First-principles data

At the PET-OMAD-S (machine-learned potential) level, tetragonal Pb5STe4 (space group I4/mmm) shows a volume per atom of 32.0 Å3/atom. At the r2SCAN meta-GGA level, cubic Sn2YKO6 (space group Fm-3m) shows an enthalpy of formation of -2.17 eV atom⁻¹. At the r2SCAN meta-GGA level, tetragonal magnesium hafnate (MgHfO3) (space group I4/mcm) (remark: doubtful) shows a hole eff. mass (directional harmonic avg.) of 0.935 m_0. According to RPBE, fcc Ca (space group Fm-3m) (-3% uniaxial strain along [001]) has an electronic DOS in a window of about ±0.2 eV centered on the Fermi energy of 1.311 states/eV per atom, an energy relative to the unstrained structure of 0.870 meV atom⁻¹ and a tension-positive uniaxial stress of -0.200 GPa. At the GGA-PBE level, Nowotny–Juza lithium zinc nitride shows a ν (Hill average) of 0.205, a longitudinal wave velocity of the polycrystalline aggregate of 6.887 km/s, a shear sound speed (polycrystalline) of 4.194 km/s and a Θ_D (elastic) of 639.8 K. Experimentally, Sn (alpha-Sn, diamond structure, Fd-3m) has a highest zone-centre phonon of 197 cm⁻¹ (film, Raman spectroscopy). According to DFT-LDA, α-elemental tin (remark: without LO-TO splitting) has a top zone-centre optical mode of 195 cm-1. At the r2SCAN meta-GGA level, WVSi4 (space group I41/amd) shows an electronic DOS in a window of about ±0.4 eV centered on the Fermi energy of 0.309 states/eV per atom. According to GGA-PBE, hexagonal Co2Ta9S6 (space group P-62m) (-0.75% isotropic strain within the (0001) plane) has a lattice parameter a of 10.20 Å, a unit cell dimension c of 3.369 Å, a density ρ of 10.60 g/cm^3, a mean nearest-neighbour (NN) spacing of 2.460 Å, a shortest Ta–X distance (X in the first shell) of 2.408 Å and a distance from tantalum to the furthest atom in its first coordination sphere of 2.551 Å. At the GGA-PBEsol level, a 2D slab of MoPtSe4 shows an electronic DOS in a window of about ±0.2 eV centered on the Fermi energy of 0.766 states/eV per atom. According to PET-OMAD-S (machine-learned potential), rhombohedral Ge5SiN8 (space group R-3m) has an enthalpy of formation of -0.32 eV atom⁻¹. At the GGA-PBE level, monoclinic Al4NiPt2Co (space group Pm) shows a volume per atom of 14.0 Å3/atom. At the PET-OMAD-S (machine-learned potential) level, tetragonal Pb5AgLa (space group P4/mmm) (+1.5% isotropic strain within the (001) plane) shows an energy relative to the unstrained structure of 1.362 meV atom⁻¹ and an average in-plane stress (σ_xx + σ_yy)/2 (tensile > 0) of 0.493 GPa. At the DFT-LDA level, a 2D slab of gallium monotelluride (GaTe) shows a conduction-band effective mass of 0.27 m_0. At the GLLB-SC level, Ti2N2O (space group Cmc21) (+1.5% biaxial strain in the (010) plane, other dimensions held) shows a computed direct band gap of 3.747 eV. At the GGA-PBE level, cubic SnTiBa2O6 (space group Fm-3m) shows an enthalpy of formation of -2.64 eV atom⁻¹. According to MACE-MPA-0+D3(BJ) (machine-learned potential), monoclinic CuSbI4 (space group P2/m) has a volume per atom of 34.2 Å3/atom. At the GGA-PBE level, rhombohedral GaPbPd5 (space group R3m) shows a volume per atom of 16.8 Å3/atom. At the GGA-PBEsol level, Co3Au3Sn2 (space group P-6m2) (-1.5% biaxial strain in the (0001) plane) shows a net magnetic moment μ of 0.38 μ_B/atom. According to LDA+U, tetragonal WTiO5 (space group I4mm) has a volume per atom of 17.2 Å3/atom. At the r²SCAN+rVV10 level, Pd3CoSe2Te2 (space group P3m1) (+2.4% biaxial strain in the (0001) plane) shows an electronic DOS in a window of about ±0.2 eV centered on the Fermi energy of 0.707 states/eV per atom. At the GGA-PBE level, tetragonal InAlB2Sb4 (space group P-4m2) (-2% isotropic strain within the (110) plane) shows an electronic DOS in a window of about ±0.4 eV centered on the Fermi energy of 0.125 states/eV per atom, an energy relative to the unstrained structure of 6.415 meV atom⁻¹ and an average in-plane stress (σ_xx + σ_yy)/2 (tensile > 0) of -2.118 GPa. Measurements on CrFeCoGa (F-43m) find a saturation moment per atom of 0.5175 μB (cubic quaternary Heusler, LiMgPdSn type, 8 K, magnetisation isotherm). According to GGA-PBEsol, quaternary Heusler CrFeCoGa (space group F-43m) (remark: doubtful) has a net magnetic moment μ of 1.56 μ_B/atom. At the GGA-PBEsol level, triclinic SnGeSi4 (space group P-1) (under uniaxial strain of -1% in the [010] direction) shows a computed direct band gap of 0.780 eV. According to PET-OMat-S (machine-learned potential), trigonal Al2InN2As (space group P3m1) has a lowest ω_opt(Γ) (< 0 if imaginary) of 51.02 cm-1. When LaIn3 (Pm-3m) is measured, the formation enthalpy is -209 kJ/mol, or -0.542 eV/atom (AuCu3 type, 298 K, calorimetry). At the DFT-LDA level, LaIn3 (space group Pm-3m) (remark: doubtful: it includes the strain energy of another functional's geometry) shows an enthalpy of formation of -0.54 eV atom⁻¹. According to GGA-PBE, trigonal ZrSiC2 (space group P3m1) has a conduction-band effective mass of 0.65 m_0. According to r2SCAN meta-GGA, cubic VHf3C4 (space group Pm-3m) has a ν (Hill average) of 0.197, a longitudinal wave velocity of the polycrystalline aggregate of 6.790 km/s, a shear sound speed (polycrystalline) of 4.170 km/s and a Θ_D (elastic) of 604.3 K. According to GGA-PBE, trigonal AlIn2Sc3N6 (space group P3m1) (+0.75% isotropic strain within the (0001) plane) has a computed direct band gap of 1.320 eV. At the GGA-PBEsol level, tetragonal YGe2NbO8 (space group I-4) (under uniaxial strain of +1% in the [100] direction) shows a volume per atom of 10.6 Å3/atom. According to rigid-ion Morse (force field), rhombohedral ZnMgO2 (space group R-3m) (under uniaxial strain of +0.5% in the [11-20] direction) has an energy relative to the unstrained structure of 0.194 meV atom⁻¹ and a tension-positive uniaxial stress of 1.314 GPa. At the r2SCAN meta-GGA level, zircon-type LuVO4 (space group I41/amd) (+4.5% uniaxial strain along [001], other dimensions held) shows a hole eff. mass (directional harmonic avg.) of 4.428 m_0, an energy relative to the unstrained structure of 23.04 meV atom⁻¹ and a tension-positive uniaxial stress of 11.98 GPa. At the PET-OMAD-S (machine-learned potential) level, LiInO2 (space group R-3m) (+1.5% uniaxial strain along [0001]) shows an energy relative to the unstrained structure of 0.960 meV atom⁻¹ and a tension-positive uniaxial stress of 1.887 GPa.